First-principles data

PBE run on CdHgTe2 (space group P-4m2) finished: volume per atom = 36.3 Å^3/atom
r²SCAN run on Pb4SnS3Se2 (space group I4mm) finished: volume per atom = 27.5 Å^3/atom
PET-OMAD-S (machine-learned potential) run on CuPt-ordered In₀.₅Ga₀.₅As, biaxially strained by -1% in the (0001) plane finished: volume per atom = 25.1 Å^3/atom
PBE+D3(BJ) run on CdSSe₄ (space group Pmn2₁), [100] axis strained uniaxially by +1.6% finished: volume per atom = 31.3 Å^3/atom
MACE-MPA-0 (machine-learned potential) run on CoNi (space group P4/mmm), biaxially strained by +1.5% in the (001) plane finished: volume per atom = 11.1 Å^3/atom
r²SCAN run on Ag₂S (space group P4₃2₁2) finished: volume per atom = 20.1 Å^3/atom [experimental value: Ag2S (P21/c): volume 18.93 Å³/atom (diffraction)]
MACE-MPA-0 (machine-learned potential) run on SnSi3Ge4 (space group Amm2) finished: volume per atom = 23.3 Å^3/atom
PET-OMat-S (machine-learned potential) run on Al (space group I4₁/amd) finished: volume per atom = 19.3 Å^3/atom [experimental value: Al (Fm-3m): volume 16.41 Å³/atom (diffraction)]
PBEsol run on AuAlTe₂ (space group P3̄m1) finished: volume per atom = 23.8 Å^3/atom
LDA run on CsSnF3 (space group Pm-3m) finished: volume per atom = 19.6 Å^3/atom [experimental value: CsSnF3 (P21/c): volume 22.72 Å³/atom (296 K, diffraction)]
rev-vdW-DF2 run on In₂AlSb₃ (space group Cm), Cm configuration, 44% heteroatomic pairs finished: volume per atom = 34.3 Å^3/atom
optB88-vdW run on TaWS₄ (space group P6̄m2) finished: volume per atom = 19.1 Å^3/atom
PBEsol run on Ge2Si9C (space group P3m1) finished: volume per atom = 19.0 Å^3/atom
PBE run on In₃PAsSb (space group P3m1) finished: volume per atom = 30.7 Å^3/atom
EAM (force field) run on FePtNi₆ (space group P4/mmm), biaxially strained by -0.5% in the (110) plane finished: volume per atom = 11.1 Å^3/atom
r²SCAN run on ordered Ga₀.₅In₁.₅O₃ (space group R3) finished: volume per atom = 11.9 Å^3/atom